{"compound": "cubic Yb₄Ag₃PtSb₄", "space_group": "P4̄3m, cubic", "method": "GGA-PBEsol", "mean atomic volume [A^3/atom]": 24}
{"compound": "SnGe2Pb2", "space_group": "Cm", "method": "PET-MAD-S 1.6 (machine-learned potential)", "mean atomic volume [A^3/atom]": 32}
{"compound": "MoRuIrO6", "space_group": "P3m1", "system": "+1% biaxial strain in the (0001) plane", "method": "PET-OMat-S (machine-learned potential)", "mean atomic volume [A^3/atom]": 10}
{"compound": "MgZnTe2", "space_group": "P-4m2", "system": "-1.2% uniaxial strain along [001]", "method": "GGA-PBEsol", "mean atomic volume [A^3/atom]": 31}
{"compound": "tetragonal Zr₈Fe₃Ni", "space_group": "P422, tetragonal", "method": "HSE", "mean atomic volume [A^3/atom]": 19}
{"compound": "Mg2YNbO6", "space_group": "R3", "method": "r²SCAN", "mean atomic volume [A^3/atom]": 12}
{"compound": "trigonal HfRuI₆", "space_group": "P3̄1m, trigonal", "system": "(0001) in-plane biaxial strain of +0.75%", "method": "r²SCAN+D3(BJ)", "mean atomic volume [A^3/atom]": 37}
{"compound": "cubic BaFeO₃", "space_group": "Pm3̄m, cubic", "system": "(001) in-plane biaxial strain of -1.5%", "method": "r²SCAN", "mean atomic volume [A^3/atom]": 12, "observed": "unstrained BaFeO3 (R3m): volume 13.08 Å³/atom (293 K, diffraction)"}